HSE06 gives beta-NaFeO2-type magnesium silicon nitride a calculated smallest direct gap of 6.00 eV, a mass per unit volume of 3.16 g/cm3 and an energy relative to competing phases of -215 meV per atom. In the lab, MgSiN2 (Pna21) shows a density of 3.12 g/cm³ (X-ray density, X-ray powder diffraction). In the lab, MgSiN2 (Pna21) shows a smallest direct gap of 6.35 eV (film, optical transmittance).

HSE06 gives Sr2ReO4 in P4/n a calculated smallest direct gap of 2.24 eV, a mass per unit volume of 6.01 g/cm3 and an energy relative to competing phases of -5 meV per atom.

r2SCAN+rVV10 predicts that MoSbO5 in Cc has a calculated smallest direct gap of 0.13 eV.

HSE06 gives cubic gallium monoarsenide a calculated smallest direct gap of 1.36 eV. In experiments on it, the band gap is 1.43 eV (bulk).

HSE06 predicts that (CH3Cl)2(Cl2) in C2/m has a calculated smallest direct gap of 4.31 eV.

r2SCAN gives CaMgTe2 in R-3m a calculated smallest direct gap of 3.10 eV.

r2SCAN+rVV10 gives diindium trisulfide (In2S3) in R3m a calculated smallest direct gap of 1.66 eV. Experimentally, In2S3 (β, I41/amd) has a smallest direct gap of 2.03 eV (300 K, optical).

HSE06 gives Be4O2(CON2) in Amm2 a calculated smallest direct gap of 5.60 eV.

HSE06 gives Li2CaMgAs2 in F-43m a calculated smallest direct gap of 2.14 eV and a mass per unit volume of 2.85 g/cm3.

HSE06 gives NaCaBi in P4/nmm a calculated smallest direct gap of 0.65 eV.

HSE06 predicts that Al2SiO5 in Pnnm has a calculated smallest direct gap of 6.86 eV, a mass per unit volume of 3.15 g/cm3 and an energy relative to competing phases of -3 meV per atom. In the lab, it shows a band gap of 9.2 eV (andalusite, 300 K, normal-incidence specular reflectance) and a density of 3.15 g/cm³ (andalusite).

HSE06 gives CuScSiS4 in I-4 a calculated smallest direct gap of 3.17 eV.

HSE06 predicts that FeVO3 in C2/m has a calculated smallest direct gap of 0.92 eV.

HSE06 predicts that barium titanium borate (BaTi(BO3)2) in R-3c has a calculated smallest direct gap of 4.22 eV.

r2SCAN+rVV10 gives Zn6TeSe4O5(TeO3) in P2_1 (no spin) a calculated smallest direct gap of 1.56 eV.

r2SCANh gives TiTaN3 in Ibca a calculated smallest direct gap of 1.30 eV, a calculated Eg (with SOC) of 1.29 eV, a mass per unit volume of 8.18 g/cm3 and an energy relative to competing phases of 37 meV per atom.

HSE06 gives stannite Ag2CdGeSe4 in I-42m a calculated smallest direct gap of 0.88 eV.

r2SCAN gives Al2BN3 in C2 a calculated smallest direct gap of 4.02 eV.

r2SCAN+rVV10 gives InGaIrS5 in P2/m (no spin) a calculated smallest direct gap of 0.71 eV.

HSE06 gives Th2HfO6 in Pbcn a calculated smallest direct gap of 6.46 eV.

HSE06 gives KNaAg2(NO3)2F2 in Imm2 a calculated smallest direct gap of 3.78 eV.

HSE06 predicts that InRuO4 in P2/c has a calculated smallest direct gap of 2.29 eV.

HSE06 predicts that monoclinic argentic oxide has a calculated smallest direct gap of 1.35 eV and a mass per unit volume of 7.35 g/cm3. Experiment gives it a density of 7.483 g/cm³ (298 K).

HSE06 predicts that Cs2Fe2HfO3(PO4)2 in P321 has a calculated smallest direct gap of 4.58 eV, a mass per unit volume of 4.31 g/cm3 and an energy relative to competing phases of 52 meV per atom.

HSE06 gives CsNa7S20 in C2/c a calculated smallest direct gap of 2.78 eV, a mass per unit volume of 2.15 g/cm3 and an energy relative to competing phases of 7 meV per atom.

HSE06 predicts that Cu2ZnFeAl3Te8 in P-42_1m has a calculated smallest direct gap of 1.22 eV.

HSE06 gives orthorhombic lithium manganese dioxide a calculated smallest direct gap of 3.56 eV, a mass per unit volume of 4.25 g/cm3 and an energy relative to competing phases of -46 meV per atom. When it is measured, the density is 4.2 g/cm³ (orthorhombic).

r2SCAN gives Pd2InF7 in P21212 a calculated smallest direct gap of 1.49 eV.

r2SCAN+U+rVV10 gives CoHfSnO6 in P4_2nm a calculated smallest direct gap of 1.08 eV.

HSE06 predicts that NbVO5 in Pnma has a calculated smallest direct gap of 3.31 eV.

HSE06 predicts that Ti6VO12 in P1 has a calculated smallest direct gap of 1.52 eV, a mass per unit volume of 4.60 g/cm3 and an energy relative to competing phases of 50 meV per atom.

r2SCAN predicts that Gd2MoO5 in P2/m has a calculated smallest direct gap of 0.85 eV.